Task: estimate the PBEsol result for RbK2NbO4 (I-42m, #121).
Answer: lattice parameter a 5.923 Å, c 9.969 Å, crystallographic density D_x 3.044 g/cm^3, average nearest-neighbour interatomic distance 2.169 Å and shortest interatomic distance 1.857 Å

Task: estimate the r2SCAN result for Ca2LaIr (Pnma).
Answer: lattice parameter a 7.614 Å, cell length b 9.729 Å, c 6.643 Å, crystallographic density D_x 5.551 g/cm^3, average nearest-neighbour interatomic distance 2.846 Å and shortest interatomic distance 2.667 Å

Task: estimate the r2SCAN result for In (P4132, #213).
Answer: lattice parameter a 8.156 Å, crystallographic density D_x 7.029 g/cm^3, average nearest-neighbour interatomic distance 3.199 Å and shortest interatomic distance 3.199 Å
In experiments on In (distorted cubic close-packed, I4/mmm), the density is 7.29 g/cm³ (298 K).

Q: What does r2SCAN give for zinc on the copper site in V4AuCuC2 (P-6m2, #187) (1/4 substitution)?
A: The lattice parameter a is 2.905 Å, the c is 13.03 Å, the mean distance between the dopant and its 12 nearest neighbours is 2.797 Å and the ΔV/V (per-atom volumes) is 0.534 %.

Task: estimate the PBEsol result for Ta2MnRu (P4/mmm, #123).
Answer: lattice parameter a 3.058 Å, c 6.253 Å, crystallographic density D_x 14.71 g/cm^3, average nearest-neighbour interatomic distance 2.645 Å and shortest interatomic distance 2.621 Å

Task: estimate the r2SCAN result for niobium on the scandium site in ScNi9In2 (R-3m, #166) (1/4 substitution).
Answer: lattice parameter a 4.780 Å, c 23.48 Å, mean distance between the dopant and its 20 nearest neighbours 2.982 Å and ΔV/V (per-atom volumes) -0.573 %

Q: What does PBEsol give for BaLa2O4 (Fd-3m, #227)?
A: The lattice parameter a is 10.40 Å.

Q: What does r2SCAN give for magnesium on the scandium site in YScAl4 (F-43m, #216) (1/8 substitution)?
A: The lattice parameter a is 7.717 Å, the mean distance between the dopant and its 16 nearest neighbours is 3.252 Å and the ΔV/V (per-atom volumes) is 0.104 %.

Task: estimate the r2SCAN result for phosphorus on the selenium site (site 2 of 9) in a sheet of HfSn4SSe9 (1/18 substitution).
Answer: lattice parameter a 3.778 Å, cell length b 16.68 Å, geometric thickness (center to center of the outermost atoms) 3.297 Å, mean distance between the dopant and its 3 nearest neighbours 2.583 Å and ΔA_atom/A_atom -0.556 %

Task: estimate the r2SCAN result for phosphorus on the sulfur site in YAgSSe (R-3m, #166) (1/8 substitution).
Answer: lattice parameter a 4.398 Å, c 33.80 Å, mean distance between the dopant and its 4 nearest neighbours 2.686 Å and ΔV/V (per-atom volumes) 1.047 %

Task: estimate the r2SCAN result for Ti2Ru3Ir3Al4 (Imm2, #44).
Answer: lattice parameter a 4.243 Å, cell length b 4.267 Å and c 18.18 Å

Q: What does PBEsol give for Mn2FeCo (I-4m2, #119) (remark: doubtful)?
A: The lattice parameter a is 3.456 Å, the c is 6.957 Å, the crystallographic density D_x is 8.979 g/cm^3, the average nearest-neighbour interatomic distance is 2.444 Å and the shortest interatomic distance is 2.444 Å.

Task: estimate the HSE06 result for tungsten on the molybdenum site (site 1 of 2) in ordered Sr0.5Ca0.5MoO4 (I-4m2, #119) (1/8 substitution).
Answer: lattice parameter a 7.547 Å, c 6.732 Å, mean distance between the dopant and its 4 nearest neighbours 1.773 Å and ΔV/V (per-atom volumes) 0.120 %

Task: estimate the r2SCAN result for phosphorus on the sulfur site (6-fold site) in Mg6ZrS8 (I4/mmm, #139) (1/16 substitution).
Answer: lattice parameter a 7.386 Å, c 10.45 Å, mean distance between the dopant and its 6 nearest neighbours 2.623 Å and ΔV/V (per-atom volumes) 0.738 %

Task: estimate the r2SCAN result for Ag substituting for Zn in Zn2WO4 (C2/c) (1 in 8).
Answer: lattice parameter a 8.034 Å, cell length b 10.56 Å, c 4.787 Å and ΔV/V (per-atom volumes) -1.110 %

Task: estimate the r2SCAN result for selenium on the antimony site in ordered ZnSnP1.5Sb0.5 (C2, #5) (1/4 substitution).
Answer: lattice parameter a 12.97 Å, cell length b 5.807 Å, c 5.818 Å, mean distance between the dopant and its 4 nearest neighbours 2.654 Å and ΔV/V (per-atom volumes) -0.378 %

Q: What does r2SCAN give for YSc2Pd4Zn (R-3m, #166)?
A: The lattice parameter a is 4.596 Å, the c is 23.62 Å, the crystallographic density D_x is 7.726 g/cm^3, the average nearest-neighbour interatomic distance is 2.686 Å and the shortest interatomic distance is 2.581 Å.

Q: What does PBEsol give for Zn substituting for Cd in chalcopyrite CdSnAs2 (I-42d) (1 in 8) (remark: doubtful: the k-mesh, or the interpolation on it, may be too coarse)?
A: The lattice parameter a is 6.135 Å and the c is 11.76 Å.

Task: estimate the r2SCAN result for Hf3Co2Zn3 (P31m, #157).
Answer: lattice parameter a 6.751 Å and c 3.246 Å

Q: What does r2SCAN give for Ti5AuIn4 (P4/mmm, #123)?
A: The lattice parameter a is 2.968 Å, the c is 20.96 Å, the crystallographic density D_x is 8.054 g/cm^3, the average nearest-neighbour interatomic distance is 2.930 Å and the shortest interatomic distance is 2.843 Å.

Task: estimate the r2SCAN result for RbTlS (P3m1, #156).
Answer: lattice parameter a 4.338 Å and c 6.376 Å

Task: estimate the r2SCAN result for In5AlP6 (Pmm2, #25).
Answer: lattice parameter a 4.121 Å, cell length b 12.38 Å and c 5.822 Å

Task: estimate the r2SCAN result for zinc on the indium site in ordered MgIn0.5Ga0.5 (P4/mmm, #123) (dopant: Zn, 12.5%) (remark: doubtful: the k-mesh, or the interpolation on it, may be too coarse).
Answer: lattice parameter a 3.184 Å, c 8.034 Å, mean distance between the dopant and its 12 nearest neighbours 3.108 Å and ΔV/V (per-atom volumes) -1.329 %

Q: What does r2SCAN give for Cs2RbInI4 (P2/m, #10)?
A: The lattice parameter a is 9.157 Å, the cell length b is 5.291 Å and the c is 9.187 Å.

Task: estimate the r2SCAN result for selenium on the tellurium site (next to 2 Cd and 2 Hg) in ordered Cd0.8Hg0.2S0.6Te0.4 (Cm, #8) (1/6 substitution).
Answer: lattice parameter a 14.37 Å, cell length b 4.337 Å, c 10.59 Å, mean distance between the dopant and its 4 nearest neighbours 2.679 Å and ΔV/V (per-atom volumes) -1.243 %

Q: What does r2SCAN give for ScTiRh (P4/nmm, #129)?
A: The lattice parameter a is 3.064 Å and the c is 11.32 Å.

Q: What does r2SCAN give for Hf3V8Mo (Cm, #8)?
A: The lattice parameter a is 8.729 Å, the cell length b is 5.040 Å and the c is 8.997 Å.

Q: What does r2SCAN give for SrAg2Al3 (P6/mmm, #191)?
A: The lattice parameter a is 5.628 Å and the c is 4.415 Å.

Q: What does PBEsol give for GdCo2Si2 (I4/mmm, #139)?
A: The lattice parameter a is 3.839 Å and the c is 9.740 Å.
Measurements on GdCo2Si2 (I4/mmm) find a = 3.911, c = 9.803 Å (tetragonal ThCr2Si2 type, powder X-ray diffraction).

Q: What does HSE06 give for Ba2PN3 (P-1, #2)?
A: The lattice parameter a is 5.934 Å, the cell length b is 6.197 Å, the c is 6.944 Å, the crystallographic density D_x is 5.622 g/cm^3, the average nearest-neighbour interatomic distance is 1.999 Å and the shortest interatomic distance is 1.620 Å.

Q: What does r2SCAN give for titanium on the aluminum site in B2 IrAl (1/16 substitution)?
A: The lattice parameter a is 3.001 Å, the mean distance between the dopant and its 8 nearest neighbours is 2.608 Å and the ΔV/V (per-atom volumes) is 0.770 %.

Task: estimate the r2SCAN result for tungsten on the platinum site (site 3 of 3) in PtS (P42/m, #84) (1/16 substitution).
Answer: lattice parameter a 6.450 Å, c 6.681 Å, mean distance between the dopant and its 4 nearest neighbours 2.448 Å and ΔV/V (per-atom volumes) 0.987 %